Relaxed structures from a DFT study of Cr on Al's site in AlP (F-43m)

They can include metastable forms, forms that only their symmetry keeps from distorting, and reference structures, such as a clean host or a free molecule. Many lattices were held, and may come from another functional.

A supercell with the defect (31 Al, 1 Cr and 32 P atoms, charge +1, net moment 2 μB), relaxed in r2SCAN:
64
Lattice="0 10.945 0 -10.945 0 0 0 0 10.945" pbc="T T T"
Al -5.472 0 0
Cr 0.001 0.001 -0.001
Al -2.742 2.742 0.025
Al -5.472 5.473 0
Al 0 5.473 -0.001
Al -8.203 8.204 0.025
P -9.604 1.341 1.341
P -1.341 9.604 1.341
P -4.112 1.368 1.369
P -6.847 4.098 1.369
P -1.369 4.111 1.369
P -9.577 6.833 1.369
P -4.099 6.846 1.369
P -6.834 9.576 1.369
Al -2.741 0.026 2.741
Al -5.474 2.739 2.738
Al -0.025 2.742 2.742
Al -8.206 5.471 2.738
Al -2.738 5.475 2.738
Al -10.919 8.204 2.741
Al -5.47 8.207 2.738
Al -8.203 10.92 2.741
P -6.847 1.368 4.099
P -1.369 1.368 4.112
P -9.577 4.098 4.099
P -4.105 4.104 4.105
P -6.841 6.84 4.105
P -1.369 6.846 4.099
P -9.577 9.576 4.112
P -4.099 9.576 4.099
Al -5.472 0 5.472
Al 0 0 5.472
Al -8.206 2.739 5.47
Al -2.738 2.739 5.474
Al -5.472 5.473 5.472
Al 0 5.473 5.472
Al -8.206 8.207 5.474
Al -2.738 8.207 5.47
P -9.577 1.368 6.834
P -4.099 1.368 6.847
P -6.841 4.104 6.841
P -1.369 4.098 6.847
P -9.577 6.846 6.847
P -4.105 6.84 6.841
P -6.847 9.576 6.847
P -1.369 9.576 6.834
Al -8.203 0.026 8.203
Al -10.919 2.742 8.202
Al -5.47 2.739 8.206
Al -8.206 5.475 8.206
Al -2.738 5.471 8.206
Al -5.474 8.207 8.206
Al -0.025 8.204 8.203
Al -2.741 10.92 8.203
P -1.341 1.341 9.604
P -6.834 1.368 9.577
P -9.577 4.111 9.577
P -4.099 4.098 9.577
P -6.847 6.846 9.577
P -1.369 6.834 9.577
P -9.605 9.604 9.605
P -4.112 9.576 9.577
Al -8.202 2.742 10.919
Al -2.741 8.204 10.919

A supercell with the defect (107 Al, 1 Cr and 108 P atoms, charge +1, net moment 2 μB), relaxed in r2SCAN:
216
Lattice="0 16.4175 0 -16.4175 0 0 0 0 16.4175" pbc="T T T"
Al -10.933 0 0
Al -5.484 0 0
Al -8.209 2.738 0
Al -2.743 2.743 0.028
Al -5.47 5.47 0.004
Al 0 5.484 0
Al -13.679 8.209 0
Al -8.208 8.209 0.001
Al -2.738 8.209 0
Al -10.947 10.947 0.004
Al 0 10.933 0
Al -13.675 13.674 0.028
Al -8.209 13.679 0
P -15.077 1.34 1.343
P -1.337 15.08 1.337
P -9.575 1.369 1.369
P -4.114 1.368 1.369
P -12.322 4.095 1.368
P -6.842 4.105 1.368
P -1.368 4.114 1.368
P -15.049 6.843 1.369
P -9.58 6.838 1.367
P -4.105 6.841 1.368
P -12.313 9.576 1.368
P -6.837 9.58 1.367
P -1.369 9.574 1.369
P -15.049 12.303 1.369
P -9.576 12.312 1.368
P -4.094 12.323 1.368
P -12.304 15.049 1.368
P -6.843 15.049 1.369
Al -8.209 0 2.738
Al -2.741 0.027 2.741
Al -10.943 2.735 2.734
Al -5.48 2.742 2.742
Al -0.028 2.743 2.743
Al -13.683 5.474 2.734
Al -8.21 5.474 2.737
Al -2.742 5.48 2.742
Al -10.944 8.207 2.737
Al -5.474 8.211 2.737
Al 0 8.209 2.738
Al -13.675 10.937 2.742
Al -8.207 10.944 2.737
Al -2.734 10.944 2.734
Al -16.391 13.676 2.741
Al -10.937 13.675 2.742
Al -5.474 13.683 2.734
Al -13.675 16.39 2.743
P -12.322 1.369 4.096
P -6.842 1.367 4.105
P -1.369 1.368 4.114
P -15.049 4.096 4.096
P -9.579 4.103 4.103
P -4.105 4.105 4.105
P -12.315 6.838 4.103
P -6.841 6.841 4.104
P -1.368 6.841 4.105
P -15.05 9.576 4.105
P -9.576 9.576 4.104
P -4.103 9.579 4.103
P -12.313 12.312 4.105
P -6.838 12.315 4.103
P -1.368 12.323 4.094
P -15.049 15.049 4.114
P -9.576 15.05 4.105
P -4.094 15.049 4.094
Al -5.469 0.003 5.469
Al 0 0 5.484
Al -13.683 2.734 5.475
Al -8.21 2.737 5.473
Al -2.742 2.742 5.48
Al -10.945 5.473 5.473
Al -5.474 5.475 5.474
Al -0.004 5.47 5.47
Al -13.681 8.208 5.473
Al -8.209 8.209 5.473
Al -2.737 8.211 5.474
Al -16.415 10.948 5.469
Al -10.943 10.943 5.474
Al -5.472 10.945 5.472
Al -13.675 13.675 5.48
Al -8.207 13.681 5.474
Al -2.734 13.683 5.474
Al -10.947 16.414 5.47
P -15.049 1.369 6.843
P -9.58 1.367 6.838
P -4.105 1.367 6.842
P -12.315 4.103 6.839
P -6.841 4.104 6.841
P -1.368 4.105 6.842
P -15.05 6.838 6.838
P -9.577 6.84 6.84
P -4.104 6.841 6.841
P -12.313 9.576 6.841
P -6.84 9.577 6.84
P -1.367 9.58 6.837
P -15.05 12.312 6.842
P -9.576 12.314 6.841
P -4.103 12.315 6.838
P -12.313 15.05 6.842
P -1.369 15.049 6.843
P -6.837 15.051 6.837
Al -13.679 0 8.209
Al -8.208 -0.001 8.208
Al -2.738 0 8.209
Al -10.944 2.737 8.208
Al -5.473 2.737 8.21
Al 0 2.738 8.209
Al -13.681 5.473 8.208
Al -8.209 5.473 8.209
Al -2.737 5.474 8.21
Al -10.944 8.209 8.209
Al -5.473 8.209 8.209
Al -0.001 8.209 8.208
Al -13.681 10.944 8.21
Al -8.209 10.944 8.209
Al -2.737 10.944 8.207
Al -10.944 13.681 8.21
Al -5.474 13.681 8.207
Al 0 13.679 8.209
P -12.313 1.368 9.576
P -6.838 1.367 9.58
P -1.369 1.369 9.575
P -15.05 4.105 9.576
P -9.577 4.104 9.577
P -4.103 4.103 9.579
P -12.314 6.841 9.577
P -6.84 6.84 9.577
P -1.367 6.838 9.58
P -15.05 9.58 9.58
P -9.577 9.577 9.577
P -4.104 9.576 9.576
P -12.315 12.315 9.579
P -6.841 12.314 9.576
P -1.368 12.312 9.576
P -15.049 15.049 9.575
P -4.105 15.05 9.576
P -9.58 15.051 9.58
Al -10.947 0.003 10.947
Al 0 0 10.933
Al -13.676 2.742 10.938
Al -8.208 2.737 10.944
Al -2.734 2.735 10.943
Al -16.414 5.47 10.947
Al -10.943 5.474 10.943
Al -5.473 5.473 10.945
Al -13.681 8.21 10.944
Al -8.209 8.209 10.944
Al -2.737 8.207 10.944
Al -10.945 10.945 10.945
Al -5.474 10.943 10.943
Al -0.004 10.947 10.947
Al -13.683 13.684 10.943
Al -8.21 13.681 10.944
Al -2.742 13.675 10.937
Al -5.47 16.414 10.947
P -15.049 1.368 12.305
P -9.576 1.368 12.313
P -4.096 1.369 12.322
P -12.313 4.105 12.313
P -6.839 4.103 12.315
P -1.368 4.095 12.322
P -15.05 6.841 12.313
P -9.577 6.841 12.314
P -4.103 6.838 12.315
P -12.315 9.579 12.315
P -6.841 9.576 12.313
P -1.368 9.576 12.313
P -15.049 12.322 12.322
P -9.579 12.315 12.315
P -4.105 12.312 12.313
P -12.322 15.049 12.322
P -6.842 15.05 12.313
P -1.368 15.049 12.304
Al -13.675 0.026 13.675
Al -8.209 0 13.679
Al -16.392 2.742 13.675
Al -10.938 2.742 13.676
Al -5.475 2.734 13.683
Al -13.676 5.48 13.676
Al -8.208 5.473 13.681
Al -2.734 5.474 13.683
Al -10.944 8.21 13.681
Al -5.473 8.208 13.681
Al 0 8.209 13.679
Al -13.683 10.943 13.683
Al -8.21 10.944 13.681
Al -2.742 10.937 13.675
Al -10.943 13.684 13.683
Al -5.48 13.675 13.675
Al -0.028 13.674 13.675
Al -2.743 16.39 13.675
P -12.305 1.368 15.049
P -6.843 1.369 15.049
P -15.049 4.113 15.049
P -9.576 4.105 15.05
P -4.096 4.096 15.049
P -12.313 6.841 15.05
P -1.369 6.843 15.049
P -15.049 9.574 15.049
P -12.322 12.322 15.049
P -1.369 12.304 15.05
P -9.575 15.049 15.049
P -4.114 15.049 15.05
P -1.343 1.34 15.077
P -6.838 6.838 15.05
P -9.58 9.58 15.05
P -4.105 9.576 15.05
P -6.842 12.312 15.05
P -15.077 15.074 15.077
Cr -16.415 0.003 16.415
Al -13.675 2.742 16.392
Al -10.947 5.47 16.414
Al -5.469 10.948 16.415
Al -2.741 13.676 16.391

A supercell with the defect (31 Al, 1 Cr and 32 P atoms, charge +1, net moment 2 μB), relaxed in HSE06 with r2SCAN's correction to the forces for the k-mesh:
64
Lattice="0 10.9393 0 -10.9393 0 0 0 0 10.9393" pbc="T T T"
Al -5.469 0 0
Cr 0 0.001 0
Al -2.742 2.743 0.027
Al -5.469 5.47 -0.001
Al 0 5.47 0
Al -8.196 8.197 0.027
P -9.59 1.35 1.349
P -1.349 9.59 1.349
P -4.11 1.367 1.369
P -6.842 4.097 1.368
P -1.369 4.109 1.369
P -9.572 6.83 1.369
P -4.098 6.842 1.369
P -6.83 9.571 1.369
Al -2.742 0.026 2.742
Al -5.471 2.738 2.737
Al -0.027 2.743 2.742
Al -8.201 5.468 2.737
Al -2.738 5.472 2.738
Al -10.913 8.197 2.742
Al -5.467 8.202 2.738
Al -8.196 10.912 2.742
P -6.843 1.368 4.097
P -1.369 1.367 4.11
P -9.572 4.096 4.097
P -4.104 4.102 4.104
P -6.837 6.836 4.104
P -1.369 6.842 4.098
P -9.572 9.571 4.11
P -4.098 9.571 4.098
Al -5.469 0.001 5.469
Al 0 0 5.469
Al -8.201 2.738 5.467
Al -2.737 2.738 5.471
Al -5.469 5.47 5.469
Al 0.001 5.47 5.469
Al -8.201 8.202 5.471
Al -2.738 8.202 5.467
P -9.572 1.367 6.83
P -4.097 1.368 6.843
P -6.837 4.102 6.837
P -1.368 4.097 6.842
P -9.572 6.842 6.843
P -4.104 6.836 6.837
P -6.842 9.571 6.842
P -1.369 9.571 6.83
Al -8.195 0.028 8.195
Al -10.912 2.744 8.195
Al -5.467 2.738 8.201
Al -8.201 5.473 8.201
Al -2.737 5.468 8.201
Al -5.471 8.202 8.201
Al -0.027 8.197 8.196
Al -2.742 10.912 8.196
P -1.349 1.35 9.59
P -6.83 1.368 9.572
P -9.572 4.109 9.572
P -4.097 4.096 9.572
P -6.843 6.842 9.572
P -1.369 6.83 9.572
P -9.59 9.59 9.59
P -4.11 9.571 9.572
Al -8.195 2.744 10.912
Al -2.742 8.197 10.913

A supercell with the defect (31 Al, 1 Cr and 32 P atoms, charge +1, net moment 2 μB), relaxed in PBEsol with r2SCAN's correction to the forces for the k-mesh:
64
Lattice="0 10.9427 0 -10.9427 0 0 0 0 10.9427" pbc="T T T"
Al -5.471 0.001 -0.001
Cr 0.001 0.001 -0.001
Al -2.735 2.737 0.024
Al -5.471 5.472 0
Al 0.001 5.472 -0.001
Al -8.206 8.208 0.024
P -9.623 1.319 1.321
P -1.319 9.624 1.319
P -4.11 1.367 1.368
P -6.848 4.095 1.368
P -1.367 4.11 1.367
P -9.576 6.833 1.368
P -4.095 6.847 1.368
P -6.833 9.575 1.368
Al -2.736 0.026 2.736
Al -5.473 2.738 2.738
Al -0.024 2.737 2.735
Al -8.205 5.47 2.738
Al -2.738 5.473 2.737
Al -10.917 8.207 2.736
Al -5.469 8.205 2.738
Al -8.206 10.919 2.735
P -6.848 1.367 4.096
P -1.368 1.367 4.11
P -9.576 4.095 4.096
P -4.104 4.103 4.104
P -6.839 6.838 4.105
P -1.368 6.847 4.095
P -9.576 9.575 4.11
P -4.096 9.575 4.096
Al -5.471 0 5.471
Al 0.001 0.001 5.471
Al -8.204 2.738 5.469
Al -2.738 2.738 5.473
Al -5.471 5.472 5.471
Al 0 5.472 5.471
Al -8.205 8.205 5.473
Al -2.738 8.205 5.469
P -9.576 1.367 6.833
P -4.096 1.367 6.848
P -6.839 4.103 6.839
P -1.368 4.095 6.848
P -9.576 6.847 6.848
P -4.105 6.838 6.839
P -6.848 9.574 6.848
P -1.368 9.575 6.833
Al -8.206 0.025 8.206
Al -10.918 2.737 8.206
Al -5.469 2.738 8.204
Al -8.204 5.474 8.204
Al -2.738 5.47 8.205
Al -5.473 8.205 8.205
Al -0.024 8.208 8.206
Al -2.735 10.919 8.206
P -1.321 1.319 9.623
P -6.833 1.367 9.576
P -9.576 4.109 9.576
P -4.096 4.095 9.576
P -6.848 6.847 9.576
P -1.368 6.833 9.576
P -9.624 9.622 9.624
P -4.11 9.575 9.576
Al -8.206 2.737 10.918
Al -2.736 8.207 10.917
